First-principles data

AuGaTe2 (I4/mcm); PET-MAD-S 1.6 (machine-learned potential); maximum zone-centre phonon frequency ω_max of the modelled cell: 137.3 cm⁻¹
tetragonal TaMoN (#129); DFT (PBEsol); formation energy: -0.91 eV atom⁻¹
Ti3VAl2C2 (P3m1); DFT (r2SCAN); average DOS within approximately ±0.2 eV of the Fermi level: 0.400 states/eV per atom
TiN, +1.5% equibiaxial strain in (001); DFT (PBEsol); average DOS within approximately ±0.2 eV of the Fermi level: 0.420 states/eV per atom; mean carrier speed at the Fermi energy: 7.069 10⁵ m/s; strain energy E_s: 8.280 meV atom⁻¹; direction-averaged in-plane stress σ_ip (positive for tension): 9.680 GPa
Cu2GaAlS4 (I-4), +0.75% biaxial strain in the (001) plane; vdW-DF2; calculated band gap: 0.83 eV
GaB2Al3P6 (P31m); DFT (LDA); electron effective mass: 0.36 m0
tetragonal Cs2CdSnCl6 (#123); DFT (PBE); calculated band gap: 0.44 eV
L12 La3In (Pm-3m); DFT (PBE); softest optical mode frequency at q = 0 (negative if unstable): 41.05 cm⁻¹
demicheleite-(Br) (BiSBr), +3% equibiaxial strain in (100); PBE+D3(BJ); longest Bi bond length in the first coordination shell: 3.062 Å; relative change in the (100) interplanar spacing: -2.466 %
orthorhombic WMoP2I2 (#26), (010) in-plane biaxial strain of -4.5%, no out-of-plane cell relaxation; rev-vdW-DF2; calculated band gap: 0.00 eV
alpha-cristobalite SiO2 (P41212), +3% biaxial strain in the (110) plane, other dimensions held; GLLB-SC; calculated direct gap E_g,dir: 10.01 eV [measured: unstrained SiO2 (P42/mnm): optical gap = 8.75 eV (single crystal, 290 K, optical absorption threshold)]
LiScRu2O6 (I-42m); SevenNet-l3i5 (machine-learned potential); softest optical mode frequency at q = 0 (negative if unstable): -245.8 cm⁻¹
monoclinic La8CoNi3O17 (#5); DFT (r2SCAN); net magnetic moment μ: 0.17 μ_B/atom
rhombohedral Mg2TiGeO6 (#146), -2.4% equibiaxial strain in (10-10); MACE-MPA-0 (machine-learned potential); strain energy E_s: 11.24 meV atom⁻¹; direction-averaged in-plane stress σ_ip (positive for tension): -7.470 GPa
rhombohedral SiGe (#166); GW (G0W0@PBEsol); calculated band gap: 0.90 eV [measured: Si0.5Ge0.5 (alloy, amorphous): optical gap = 1.43 eV (film, hydrogenated a-Si,Ge:H, about 50 at.% Ge, magnetron sputtered, Tauc plot)]
trigonal Hg2BeTe3 (#156); DFT (r2SCAN); volume per atom: 31.0 A^3/atom
orthorhombic SbGa2P2As (#44); PET-OMAD-S (machine-learned potential); volume per atom: 22.2 A^3/atom
rhombohedral InAl4P5 (#160), -3% [0001] uniaxial strain; SCAN (remark: doubtful: the differences between the cells may be largely numerical noise or rounding); electron effective mass: 0.34 m0
tetragonal SrSbP (#129); DFT (r2SCAN); unit cell dimension a: 4.446 Å; c lattice constant: 8.823 Å; mass per unit volume: 4.577 g/cm³; ⟨d_NN⟩: 2.657 Å; shortest Sr–X distance (X in the first shell): 3.042 Å; longest Sr bond length in the first coordination shell: 3.317 Å
Ta3Co3Ge2Si (P-6); MACE-MPA-0 (machine-learned potential); volume per atom: 13.8 A^3/atom
monoclinic RuO4 (#15), +1.5% equibiaxial strain in (100); PET-MAD-S 1.6+D3(BJ) (machine-learned potential); strain energy E_s: 0.410 meV atom⁻¹; direction-averaged in-plane stress σ_ip (positive for tension): 0.274 GPa
YScAlN3 (Cm), +1% uniaxial strain along [010]; PET-OMAD-S (machine-learned potential); volume per atom: 11.3 A^3/atom
orthorhombic Zr2Nb3CN4 (#71); optB88-vdW (remark: doubtful: the k-mesh, or the interpolation on it, may be too coarse); average DOS within approximately ±0.2 eV of the Fermi level: 0.427 states/eV per atom
orthorhombic NiAg2 (#71); DFT (PBEsol); formation energy: 0.21 eV atom⁻¹
hexagonal Sc3In2Ga3 (#187), +2% [0001] uniaxial strain; DFT (LDA); average DOS within approximately ±0.2 eV of the Fermi level: 0.863 states/eV per atom; strain energy E_s: 2.811 meV atom⁻¹; uniaxial stress (+ tensile, − compressive): 2.178 GPa
monoclinic HfTi3Si4 (#6), +1.2% equibiaxial strain in (001); PET-OMat-S (machine-learned potential); volume per atom: 15.8 A^3/atom
Ba3Ti2ZrO9 (Cmmm); r2SCAN+rVV10; electron effective mass: 0.68 m0
ST12 Ge; DFT (PBEsol); volume per atom: 20.4 A^3/atom [measured: volume = 20.45 Å³/atom (diffraction)]
hexagonal WC (#186), -2% equibiaxial strain in (0001); DFT (r2SCAN); volume per atom: 12.5 A^3/atom [measured: unstrained WC (P-6m2): volume = 10.38 Å³/atom (diffraction)]
AsSbSTe2, isolated sheet; PBE+D3(BJ) (remark: doubtful: the k-points may have missed a band edge, or a crossing of bands); electron affinity χ: 5.00 eV
Ga5AlP6 (Cm), +4.5% biaxial strain in the (001) plane, other dimensions held; DFT (PBEsol); hole eff. mass (directional harmonic avg.): 0.236 m0; strain energy E_s: 45.38 meV atom⁻¹; direction-averaged in-plane stress σ_ip (positive for tension): 7.417 GPa
cubic InN, -2% [111] uniaxial strain; PET-OMat-S (machine-learned potential); volume per atom: 15.9 A^3/atom [measured: unstrained InN (P63mc): volume = 15.39 Å³/atom (diffraction)]